Simulation summary

GGA-PBE predicts that Sr2ZrRuO6 (P4/mmm) has a DOS near EF (about ±0.2 eV) of 0.231 states/eV per atom, a spin polarisation in the vicinity of the Fermi level of -70.62 % and a maximum local spin moment of 1.401 Bohr magnetons. rSCAN predicts that La2Rh2Cd (P4/mbm) has a DOS near EF (about ±0.2 eV) of 0.641 states/eV per atom. rSCAN gives SiSn (P3m1) a DOS near EF (about ±0.2 eV) of 0.154 states/eV per atom. GGA-PBEsol predicts that 2H beta-CuCNS (remark: without LO-TO splitting) has a highest-frequency Γ mode without LO–TO splitting of 2197 1/cm. Experiment gives CuCNS (3-layer polytype, R3m) a highest zone-centre phonon of 2173 cm⁻¹ (powder, Raman). GFN1-xTB (tight binding) gives V4CN3 (Pm-3m) (at 7.5 GPa) an average volume per atom of 8.1 A^3/atom. GGA-PBE gives In3PAs2 (I-4m2) a bulk modulus B of 52 GPa. vdW-DF-C09 gives KLaTi2O6 (Amm2) (-1% biaxial strain in the (001) plane) an average volume per atom of 11.7 A^3/atom. DFT-LDA gives ZrNbN2 (I4_1/amd) a length of lattice vector a of 4.445 angstrom, a c-axis length of 8.871 angstrom, a ρ_calc of 8.039 g/cm³, an average nearest-neighbor distance ⟨dNN⟩ of 2.207 angstrom, a shortest Nb–neighbor distance in the first coordination shell of 2.202 angstrom and a largest Nb–ligand distance in the first coordination shell of 2.223 angstrom. DFT-LDA predicts that Au (Fm-3m) has an average volume per atom of 16.8 A^3/atom. Experiment gives Au (Fm-3m) a volume of 16.88 Å³/atom (293 K, diffraction). GGA-PBEsol gives a sheet of Ge2SSe a length of lattice vector a of 3.842 angstrom, an average nearest-neighbor distance ⟨dNN⟩ of 2.439 angstrom, a thickness between the outermost atoms of 2.486 angstrom, a shortest S–neighbor distance in the first coordination shell of 2.366 angstrom and a largest S–ligand distance in the first coordination shell of 2.530 angstrom. DFT-LDA predicts that BiSb3Se6 (R3m) (-1.5% biaxial strain in the (0001) plane) has an elastic strain energy of 3.848 meV per atom and a half-trace of the in-plane stress tensor (compression negative) of -1.580 GPa. DFT-LDA gives Pb2SnRuO6 (P4/mmm) a DOS near EF (about ±0.2 eV) of 0.395 states/eV per atom, a spin polarisation in the vicinity of the Fermi level of 12.55 % and a maximum local spin moment of 0.626 Bohr magnetons. rev-vdW-DF2 gives ZnO (P4/mmm) a ρ_calc of 4.691 g/cm³, an average nearest-neighbor distance ⟨dNN⟩ of 2.008 angstrom, a length of lattice vector a of 2.840 angstrom and an average distance from the Zn site to its 4 nearest neighbors of 2.008 angstrom. Experimentally, ZnO (P63mc) has a density of 5.66 g/cm³ (300 K). GGA-PBE gives Nb2O5 (C2/m) a calculated lowest direct band-gap energy E_dir of 2.769 eV. Experimentally, Nb2O5 (orthorhombic, Pbam) has a band gap of 3.5 eV. GGA-PBEsol predicts that K3NbO8 (I-42m) has an average volume per atom of 14.9 A^3/atom. SevenNet-l3i5 (machine-learned potential) gives SnGe (P6_3mc) an average volume per atom of 29.1 A^3/atom.